Computed values

crystal & space group & system & lab value & method & remark & calculated band gap [eV] \\
\hline
C$_{18}$H$_{12}$N$_{4}$ & No. 2 & - & - & HISS & - & 2.60 \\
AsRhZr & No. 129 & - & - & DFT (LDA) & - & 0.00 \\
NiTa2O6 & Cmmm & - & - & PBE0 & not the ground state & 3.66 \\
TaB & Cmcm & +1% biaxial strain in the (001) plane & unstrained TaB (Cmcm): band gap = 0 eV (a metal, no gap) & hybrid DFT (HSE06) & - & 0.00 \\
Li$_{2}$PdS$_{2}$ & No. 36 & - & - & hybrid DFT (HSE06) & - & 1.72 \\
NiSi$_{2}$Sr & No. 63 & in the SrNiGe$_{2}$ lattice & - & DFT (r2SCAN) & - & 0.00 \\
CS$_{2}$ (carbon disulfide) & No. 205 & -1.6% (001) biaxial strain & - & HSE06+D3 & - & 4.36 \\
HfS3 & P21/m & -0.5% uniaxial strain along [010] & unstrained HfS3 (monoclinic P2_1/m, P21/m): band gap = 2.45 eV (single crystal, UV-VIS absorption) & SCAN0 & - & 2.81 \\
In4Al2Sb3As3 & P-4m2 & +1.2% biaxial strain in the (001) plane & - & TASK & - & 0.68 \\
Cr$_{3}$N$_{4}$V$_{4}$W & No. 38 & in the Nb$_{4}$WCr$_{3}$N$_{4}$ lattice & - & DFT (r2SCAN) & - & 0.00 \\
C$_{2}$H$_{7}$NS & No. 9 & at p = 4.5 GPa & - & DFT (LDA) & - & 3.72 \\
GaNTi$_{2}$ & No. 194 & uniaxial [0001] strain of +2.25%, laterally clamped & - & DFT (r2SCAN) & - & 0.00 \\
CuMn$_{2}$O$_{4}$ (copper manganite) & No. 227 & spin arrangement: tetrahedral & - & DFT-PBEsol & - & 0.00 \\
Ba$_{2}$BiHf$_{2}$O$_{9}$Sc & No. 65 & - & - & hybrid DFT (HSE06) & - & 3.29 \\
AlAs$_{2}$In$_{4}$N$_{3}$ & No. 8 & -2% uniaxial strain parallel to [010] & - & hybrid DFT (HSE06) & - & 0.00 \\
Au6InSn & Fmmm & - & - & DFT (LDA) & - & 0.00 \\
Hf3ZrC3N & Amm2 & - & - & hybrid DFT (HSE06) & - & 0.00 \\
Sn5STe4 & Imm2 & at 6 GPa & - & HSE12s & - & 0.00 \\
Be$_{2}$Hg$_{6}$S$_{5}$Se$_{3}$ & No. 156 & - & - & DFT (r2SCAN) & - & 0.00 \\
TaNi3 & Pm-3m & on the lattice of TaRh3 & - & MS2 & - & 0.00 \\
C$_{10}$H$_{2}$F$_{2}$O$_{2}$S$_{2}$ & No. 15 & - & - & DD-r²SCANH & - & 2.90 \\
Ag$_{2}$CoSc$_{3}$ & No. 123 & - & - & MS0 & - & 0.00 \\
Co$_{3}$NiPtRu$_{5}$ & No. 99 & in the Fe$_{5}$Co$_{3}$PtNi lattice & - & LDA (VWN) & - & 0.00 \\
Zr2CoSi2 & C2/m & - & - & DFT (r2SCAN) & - & 0.00 \\
BaLuO$_{8}$P$_{2}$ & No. 164 & - & - & HSE03+SOC & - & 0.00 \\
monoclinic C12H8AuN5O3 & C2 & (001) biaxial strain, ε = -0.75% & - & rVV10 & - & 1.18 \\
LuSiO & R-3m & - & - & WC & - & 0.66 \\
SnBr$_{2}$ (tin(II) bromide) & No. 136 & - & SnBr2 (Pnma): band gap = 3.4 eV (powder, 300 K, diffuse reflectance) & r²SCAN+rVV10 & - & 1.68 \\
N (nitrogen) & No. 136 & - & N2 (Pa-3): optical gap = 8.5 eV (film, 6 K, VUV absorption) & DSH & - & 14.45 \\
Cr$_{3}$N$_{6}$NbZr$_{2}$ & No. 156 & - & - & TASK & - & 0.00 \\
AuIn$_{2}$ & No. 225 & - & band gap = 0 eV (a metal, no gap) & TM & - & 0.00 \\
Al$_{5}$ScTi$_{4}$ & No. 123 & - & - & PBEsol+DMFT & - & 0.00 \\